Computed values

RbLuTi2O6 (Amm2); PBEsol+U; computed bandgap 2.59 eV
WMoS4 (P-6m2), +2% biaxial strain in the (0001) plane; LDA; computed bandgap 0.56 eV [experiment: unstrained WMoS4 (alloy, P63/mmc): band gap 1.4 eV (photoluminescence at ambient conditions)]
NbTaS<sub>5</sub> (Pmm2); PBE0@PBE; computed bandgap 2.21 eV
TiSiC<sub>2</sub> (P6<sub>3</sub>mc), (0001) biaxial strain, ε = -1%; PBEsol; computed bandgap 0.89 eV
SnTeO<sub>4</sub> (Cmmm); mBJ; computed bandgap 1.12 eV
ordered W<sub>0.5</sub>Mo<sub>0.5</sub>S<sub>0.5</sub>Te<sub>1.5</sub> (P3m1); GW (G0W0@PBE); computed bandgap 0.79 eV
AgCdPO<sub>4</sub> (Cmcm), (001) biaxial strain, ε = -1%; HSE06@PBE; computed bandgap 2.79 eV
BaAgAs (P63/mmc), -3% biaxial strain in the (10-10) plane; mBJ; computed bandgap 0.40 eV
B2 ScMg (Pm-3m), uniaxially strained by -1.6% along [110]; PBE; computed bandgap 0.00 eV
ordered W<sub>0.4</sub>Mo<sub>0.6</sub> (C2/m), uniaxially strained by +1.5% along [100]; PBEsol; computed bandgap 0.00 eV
BiSbSeTe<sub>2</sub>, 2D sheet; HSE06@PBE; computed bandgap 1.09 eV
Zr<sub>3</sub>S<sub>2</sub>Se<sub>4</sub> (P-3m1); HSE06; computed bandgap 0.75 eV